Simulation summary

| compound | symmetry | system | method | remark | result | observed |
|---|---|---|---|---|---|---|
| Mn2Pd3Ag3 | I4mm | +0.75% uniaxial strain along [001] | SevenNet-l3i5 (machine-learned potential) | - | atomic volume 16.2 Å³/atom | - |
| orthorhombic TiTaMo2 | Pmmm | - | PET-OMAD-S (machine-learned potential) | without LO-TO splitting | highest optical phonon frequency at Γ 288 cm^-1 | - |
| tetragonal ScCuZr2O6 | I-42m | - | GGA-PBEsol | - | ΔHf -2.72 eV atom⁻¹ | - |
| monoclinic HfGe2SiO8 | P2 | - | SevenNet-l3i5 (machine-learned potential) | - | ΔHf -2.27 eV atom⁻¹ | - |
| KMgCrF6 | Imma | - | PBE+U | - | ΔHf -3.36 eV atom⁻¹ | - |
| cubic Ti2CrPt | Fm-3m | in the Ti2MoPt lattice | PET-OMat-S (machine-learned potential) | - | longitudinal wave speed cL in a polycrystal 4.983 km s⁻¹; speed of sound (shear waves, polycrystal) 2.646 km s⁻¹; elastic-constant Debye temperature TD 352.8 K | - |
| wurtzite CdS | P6_3mc | +3% strain along the [11-20] axis, no transverse cell relaxation | PBE0@PBE | - | theoretical smallest direct gap 2.741 eV | unstrained CdS (P63mc): band gap = 2.42 eV (bulk) |
| FePt2Ni9 | Cmmm | +3% biaxial strain in the (001) plane | GGA-PBE | - | net spin moment 0.80 μB per atom | - |
| orthorhombic B3PAs2 | Imm2 | +2.4% (100) biaxial strain | GFN1-xTB (tight binding) | - | energy difference ΔE with respect to the unstrained lattice 16.83 meV/atom; avg. in-plane stress (+ = tension) 8.481 GPa | - |
| monoclinic HfTi3O8 | Cm | - | r2SCAN+rVV10 | - | hole effective mass (harmonic mean over directions) 3.175 m₀ | - |
| trigonal In2Ga2SSe3 | P3m1 | - | r2SCAN+D3(BJ) | - | electron band mass 0.16 m₀ | - |
| fluorite-type MgF2 | - | - | r²SCAN | - | low-frequency dielectric constant 9.6 | MgF2 (P42/mnm): static permittivity = 5 (bulk value) |
| hexagonal BiTeCl | P6_3mc | - | HSE06@PBE | - | theoretical band gap 1.70 eV | band gap = 0.7 eV (polar hexagonal layered, optical spectroscopy) |
| monoclinic HfNb5 | P2/m | - | PET-OMat-S (machine-learned potential) | - | arithmetic mean of the Voigt and Reuss shear moduli 19.95 GPa; Young's modulus E in the Hill approximation 57.29 GPa | - |
| nitratine (NaNO3) | R-3c | +2.4% biaxial (0001) strain at constant perpendicular cell length | GGA-PBEsol | - | theoretical band gap 3.02 eV | - |
| Cu2O | Pn-3m | -1.5% uniaxial strain along [001] | LDA+U | - | theoretical band gap 0.77 eV | unstrained Cu2O (cuprite, Pn-3m): band gap = 2.0 eV |
| triclinic Sb3As5O12 | P1 | - | PBE+D3(BJ) | - | atomic volume 16.3 Å³/atom | - |
| Ta3NbC2N2 | P3m1 | - | PET-OMat-S (machine-learned potential) | - | single-crystal elastic constant C44 33.24 GPa | - |
| trigonal GaVC2 | P3m1 | - | PET-OMAD-S (machine-learned potential) | - | single-crystal elastic constant C44 40.66 GPa; Hill-averaged Poisson ratio 0.366; longitudinal wave speed cL in a polycrystal 6.774 km s⁻¹; speed of sound (shear waves, polycrystal) 3.112 km s⁻¹; elastic-constant Debye temperature TD 457.4 K | - |
| orthorhombic Ru2IrNi | Pmm2 | +1% axial strain in the [100] direction | WC | - | mean density of states in a window of roughly ±0.2 eV centred on EF 1.166 states/eV per atom; mean magnitude of the group velocity on the Fermi surface 3.149 10⁵ m/s | - |
| orthorhombic BaSrTa2O6 | Amm2 | +2.4% strain along the [100] axis, no transverse cell relaxation | GGA-PBEsol | - | energy difference ΔE with respect to the unstrained lattice 7.885 meV/atom; uniaxial stress σ (positive in tension) 8.011 GPa | - |
| trigonal Zn8S5Se3 | P3m1 | +2% (0001) biaxial strain | Stillinger-Weber (force field) | - | energy difference ΔE with respect to the unstrained lattice 6.896 meV/atom; avg. in-plane stress (+ = tension) 2.619 GPa | - |
| tetragonal MgLaLuO4 | I4mm | under 9 GPa pressure | r²SCAN | - | unit-cell edge length a 3.744 angstrom; unit-cell edge length c 11.90 angstrom; ρ_calc 8.007 g/cc; ⟨dNN⟩ 2.030 angstrom; shortest O–neighbor distance in the first coordination shell 1.873 angstrom; distance from oxygen to the furthest atom in its first coordination sphere 2.250 angstrom | - |
| 4H-SiC | - | - | SCAN | - | atomic volume 10.4 Å³/atom | SiC (R3m): volume = 10.33 Å³/atom (diffraction) |
| rhombohedral Ge2BiSbS5 | R3m | +4.5% axial strain in the [1-100] direction | rev-vdW-DF2 | - | average transverse strain -1.334 % | - |
| ZrTiSn2S8 | - | sheet, biaxially strained in plane by +3% | GGA-PBEsol | - | electron band mass 1.25 m₀ | - |
| orthorhombic Mn2Co3Ni3 | Pmm2 | shear strain of +6.75% between the [100] and [001] directions | GGA-PBEsol | - | mean density of states in a window of roughly ±0.2 eV centred on EF 1.439 states/eV per atom; spin polarisation near the Fermi level 44.73 %; largest single-site spin moment (m_max) 2.439 Bohr magnetons; energy difference ΔE with respect to the unstrained lattice 26.18 meV/atom; shear stress σs 11.90 GPa | - |
| monoclinic HfPtS4 | P2/m | - | PET-OMAD-S+D3(BJ) (machine-learned potential) | - | wavenumber of the lowest-lying optical phonon at the Brillouin zone centre (negative if imaginary) -72.14 cm^-1 | - |
| cassiterite (SnO2) | - | - | HSE06@PBE | - | theoretical band gap 2.34 eV | band gap = 3.8 eV (rutile, powder, UV-vis-NIR diffuse reflectance) |
| hexagonal Pd6GeSi2 | P-6 | - | MACE-MPA-0 (machine-learned potential) | - | atomic volume 14.8 Å³/atom | - |
| monoclinic W4S5Se3 | Pm | - | r2SCAN+D3(BJ) | - | atomic volume 19.0 Å³/atom | - |
| orthorhombic In3P2As | Imm2 | - | GFN1-xTB (tight binding) | - | atomic volume 27.0 Å³/atom | - |